Simulation summary

monoclinic Mn1 O6 Sr2 W1 (space group P2_1/c) by CHGNet 0.3.0 (machine-learned potential) (remark: not the ground state) → volume 13.5 Å³ per atom [observed: volume 12.92 Å³/atom (diffraction)]